DFT results

LaMn3Rh4O12 (Im-3) | r2SCAN+U | volume: 10.7 A^3/atom
FeK2Br4 (P-1) | r2SCAN+U+rVV10 | crystal density: 3.31 g/cm³ | formation energy with respect to competing phases: 29 meV/atom
LaF3 (P6_3/mmc) | rev-vdW-DF2 | crystal density: 5.91 g/cm³ | formation energy with respect to competing phases: 20 meV/atom [measured: LaF3 (hexagonal, P-3c1): density 5.9 g/cm³ (298 K)]
Li2CO3 (C2/m) | r2SCAN+rVV10 | shear modulus: 19 GPa | elastic modulus: 50 GPa
Ru2Pr2I (P6_3/mmc) | r2SCAN (remark: 4f moments left out; the magnetic order is undecided) | magnetic moment per atom: 0.25 μ_B/atom
MoTaMn2O6 (P2_1/c) | r2SCAN+U | maximum magnetic moment on an individual atom: 4.18 μB | volume magnetization μ0M: 0.72 T | energy of the lowest non-ferromagnetic order relative to the ferromagnetic state: -56 meV per magnetic atom
TiBeAs (P4/nmm) | r2SCAN | K0: 123 GPa
BaLaCo2O6 (P4/nmm) | r2SCAN | maximum magnetic moment on an individual atom: 2.63 μB | volume magnetization μ0M: 0.50 T | energy of the lowest non-ferromagnetic order relative to the ferromagnetic state: 2 meV per magnetic atom [measured: Ba0.5La0.5CoO3 (P4/mmm): saturation moment per atom 0.3 μB (5 K, SQUID magnetometry)]
Ti2Fe3Si (P63/mmc) | r2SCAN | maximum magnetic moment on an individual atom: 2.14 μB | volume magnetization μ0M: 0.61 T | absolute DOS spin polarization at EF: 35 %
BiYLa (I4/mmm) | r2SCAN | K0: 52 GPa
AuPd2SrSi2 (Cmmm) | r2SCAN | crystal density: 8.37 g/cm³ | formation energy with respect to competing phases: 127 meV/atom | N(EF): 0.49 per eV per atom
AuCs2ICl6 (C2/m) | r2SCAN | E_f: -1.23 eV/atom
Ca3Mn2Fe3O12 (P1) | r2SCAN (remark: the magnetic order is undecided) | maximum magnetic moment on an individual atom: 3.76 μB | volume magnetization μ0M: 0.10 T | energy of the lowest non-ferromagnetic order relative to the ferromagnetic state: -41 meV per magnetic atom
SnTc2U (Fm-3m) | PBE | magnetic moment per atom: 0.16 μ_B/atom
Ni2Y3 (Cmmm), treated as non-magnetic | r2SCAN | volume: 22.8 A^3/atom [measured: Ni2Y3 (P41212): volume 23.09 Å³/atom (diffraction)]
CaNiBi (Pnma), no spin | r2SCAN | volume: 22.0 A^3/atom
rhombohedral double perovskite BiBa2SbO6 | PBE | crystal density: 7.21 g/cm³ | formation energy with respect to competing phases: -28 meV/atom | cohesive energy of the solid: 4.78 eV/atom
Sc5Al2Si (Cmcm) | PBE | crystal density: 3.01 g/cm³ | formation energy with respect to competing phases: 41 meV/atom | cohesive energy of the solid: 4.47 eV/atom | N(EF): 1.07 per eV per atom
Ca (P4_132) | r2SCAN | volume: 44.2 A^3/atom [measured: Ca (Fm-3m): volume 43.63 Å³/atom (299 K, diffraction)]
TiYGe (I4/mmm) | r2SCAN | volume: 21.2 A^3/atom [measured: volume 20.85 Å³/atom (diffraction)]
K3TaSe4 (I-43m) | r2SCAN+rVV10 | E_f: -1.30 eV/atom
Cs4CoTiO6 (Amm2) | r2SCAN+U | maximum magnetic moment on an individual atom: 2.93 μB | volume magnetization μ0M: 0.00 T | energy of the lowest non-ferromagnetic order relative to the ferromagnetic state: -3 meV per magnetic atom
Mn2FrAs2 (I4/mmm) | r2SCAN | magnetic moment per atom: 0.00 μ_B/atom
MnBe2K2S4 (C2/c) | r2SCAN | magnetic moment per atom: 0.00 μ_B/atom
Cr5Te8 (P2/m) | r2SCAN | magnetic moment per atom: 1.14 μ_B/atom [measured: CrTe1.6 (alloy, C2/m): saturation moment per atom 0.9231 μB (saturation magnetization)]
AuPd2CsSe4 (Cmmm) | r2SCAN+rVV10 | magnetic moment per atom: 0.00 μ_B/atom
Tl4CsI5 (P4/m) | r2SCAN+rVV10 | magnetic moment per atom: 0.00 μ_B/atom
ReNBr3 (P-1) | r2SCAN+rVV10 | magnetic moment per atom: 0.00 μ_B/atom
ZnNi2Mn2 (Imm2) | r2SCAN | E_f: -0.23 eV/atom
VZr5Sb3 (P6_3/mcm) | r2SCAN | crystal density: 7.57 g/cm³ | formation energy with respect to competing phases: 109 meV/atom | cohesive energy of the solid: 5.11 eV/atom | N(EF): 0.73 per eV per atom
Ta2HfMnO6 (P1) | PBE | E_f: -2.26 eV/atom
Ta2Ca4O9 (P-3c1) | r2SCAN | crystal density: 5.48 g/cm³ | formation energy with respect to competing phases: 16 meV/atom | cohesive energy of the solid: 6.65 eV/atom